| Crystal | Space group | Case | Theory | Remark | Static dielectric constant | measured |
|---|---|---|---|---|---|---|
| orthorhombic KNaMgSiS₄ | I222, No. 23 | - | DFT-PBEsol | - | 11 | - |
| Cs2CaMgP2 | P-4m2 | - | DFT-PBEsol | - | 13 | - |
| monoclinic YSeO₃F | P2₁/m, No. 11 | -0.75% [100] uniaxial strain | DFT-PBEsol | - | 8 | - |
| trigonal CsGeO₆I | P312, No. 149 | - | PBEsol+D3(BJ) | - | 8 | - |
| monoclinic Li₂MgGeS₂Se₂ | C2, No. 5 | - | DFT-r2SCAN | - | 7 | - |
| triclinic MgCdSe₂ | P1, No. 1 | - | DFT-r2SCAN | - | 9 | - |
| tetragonal MgScNO | P4/mmm, No. 123 | - | r2SCAN+D3(BJ)-ATM | doubtful | 27 | - |
| orthorhombic K₃RbCl₄F₄ | Amm2, No. 38 | - | DFT-PBEsol | - | 8 | - |
| trigonal SrNiSeO₆ | P312, No. 149 | - | DFT-PBEsol | doubtful | 11 | - |
| CaCu2SiS2Se2 | Fmm2 | - | DFT-PBEsol | doubtful: it relaxed to a cell whose proportions differ from the given one's by over 8% | 12 | - |
| TlSrBr3 | R3c | - | DFT-r2SCAN | - | 9 | - |
| RbRhS2 | P-3m1 | - | DFT-PBEsol | doubtful | 12 | - |
| tetragonal Sr₄CaO₅ | I4/m, No. 87 | - | r2SCAN+D3(BJ) | - | 18 | - |
| tetragonal Cs₂TaOF₅ | I4mm, No. 107 | - | DFT-PBEsol | - | 7 | - |
| tetragonal MgZnCuInS₄ | I4̄, No. 82 | - | r2SCAN+D3(BJ)-ATM | - | 9 | - |
| orthorhombic GaAl₃P₃As | Amm2, No. 38 | - | DFT-PBEsol | doubtful | 11 | - |
| tetragonal LuLi₂GaS₄ | I4̄, No. 82 | - | DFT-r2SCAN | - | 7 | - |
| monoclinic Ba₃SrCd₂S₆ | Cm, No. 8 | - | DFT-PBEsol | - | 16 | - |
| Zn8Te7S | P3m1 | - | DFT-PBEsol | doubtful | 11 | - |
| rhombohedral LiIrSe₂ | R3̄m, No. 166 | -3% biaxial strain parallel to (112̄0) | DFT-r2SCAN | doubtful | 30 | - |
| monoclinic CsHS | P2₁/m, No. 11 | - | DFT-r2SCAN | - | 6 | - |
| LiNbO3-type ZnTiO₃ | R3c, No. 161 | - | DFT-PBEsol | - | 37 | ZnTiO3 (R-3): static permittivity = 21 (ceramic, at microwave frequency) |
| monoclinic CsK₂RbAu₂P₂ | Pm, No. 6 | - | DFT-r2SCAN | doubtful | 13 | - |
| BaSrTe2 | R-3m | +1.5% uniaxial strain along [11-20] | DFT-PBEsol | - | 12 | - |
| tetragonal BaSiN₂ | I4̄2d, No. 122 | (110) in-plane biaxial strain of +2.4%, no out-of-plane cell relaxation | DFT-PBEsol | - | 32 | - |
| monoclinic Cu₂Au₂SnPbO₄ | C2, No. 5 | - | DFT-r2SCAN | doubtful | 18 | - |
| cubic CsRbHfCl₆ | F4̄3m, No. 216 | - | DFT-PBEsol | - | 8 | - |
| tetragonal Mg₂ZnCdSe₄ | I4̄, No. 82 | - | DFT-r2SCAN | - | 8 | - |
| rhombohedral BaCdO₂ | R3̄m, No. 166 | - | DFT-PBEsol | - | 26 | - |
| 8H-ZnS | - | (112̄0) in-plane biaxial strain of +1.6%, no out-of-plane cell relaxation | DFT-PBEsol | - | 9 | unstrained ZnS (F-43m): static permittivity = 8.9 (300 K, oscillator fit to infrared reflectivity) |
| NaSrAlH6 | F-43m | +3% shear strain between [001] and [110] | DFT-PBEsol | - | 11 | - |
| rhombohedral MgCdO₂ | R3m, No. 160 | - | DFT-PBEsol | doubtful | 9 | - |